DFT results

With HSE, we obtain for Cd2Zn2Te3Se (space group C2) a theoretical minimum direct energy gap of 1.72 eV and a theoretical band gap in the presence of spin-orbit coupling of 1.47 eV.

With r2SCAN+rVV10, we obtain for Ag2HgSnSe4 (space group Pmn2_1) a cell volume per atom of 27.6 Å³ per atom. Experimentally, Ag2HgSnSe4 (Pmn21) has a volume of 27.13 Å³/atom (diffraction).

With r2SCAN+rVV10, we obtain for HgPo (space group Fm-3m) a bulk modulus B of 54 GPa.

With r²SCAN, we obtain for the (10-12) surface of Hf2AlN MAX phase (space group P63/mmc) a γ_surf of 1.99 J/m^2.

Calculations on Zr2PdGa3 (space group Cm) with the RPA on formation and cohesion (on r2SCAN's orbitals) yield a RPA atomization energy per atom of 4.65 eV atom⁻¹.

Calculations on Zr15ReO32 (space group P1) with r²SCAN (remark: the magnetic order is undecided) yield a magnetization M of 0.06 μB per atom.

Calculations on the (110) surface of Ba2Ga3Ge (space group Fmmm) with r2SCAN+rVV10 yield a WF of 3.13 eV.

With r²SCAN, we obtain for CaAlO(BO3) (space group Ccc2) a magnetization M of 0.00 μB per atom.

Calculations on CuCd4Se5 (space group I-4m2) with r2SCAN+rVV10 yield a cell volume per atom of 26.5 Å³ per atom.

Calculations on the (10-1) surface of Ta4Nb4Ru (space group C2/m) with r²SCAN yield a γ_surf of 2.69 J/m^2.

Calculations on the (110) surface of zinc-blende AlAs (space group F-43m) with RPBE yield an Ead of H using RPBE of 0.80 eV.

Calculations on Ho2Sn2O7 pyrochlore (110) with r²SCAN yield a γ_surf of 2.17 J/m^2.

Calculations on V2B (space group I4/m) (spin-paired calculation) with r²SCAN yield a theoretical band gap Eg of 0.00 eV.

Calculations on ThIr (111) (space group Cmcm) with r²SCAN yield a γ_surf of 1.25 J/m^2.

Calculations on Ni4Cu2GeSi (space group P4/mmm) with r²SCAN yield a bulk modulus B of 203 GPa.

Calculations on TiReB (30-31) (space group P-62m) with r²SCAN yield a γ_surf of 2.97 J/m^2.